DFT results

ScNbPS2 in R3m was studied in PBE+D3(BJ), where its cell volume per atom equals 18.6 A^3/atom.
Within r²SCAN, a (010)-oriented C1 N2 Ta2 W1 surface in #38 (8.8 Å slab) is found to have a surface formation energy of 3.58 J/m^2.
Within LDA, a (110)-oriented indium monophosphide surface (12.5 Å slab) is found to have an ionisation energy of 5.30 eV. In the lab, it shows an ionisation energy of 5.85 eV ((110) face, photoemission).
a (10-10)-oriented Ga1 N3 Sc2 surface in #164 (5.4 Å slab) was studied in GGA-PBEsol, where its CBM depth below vacuum equals 3.27 eV.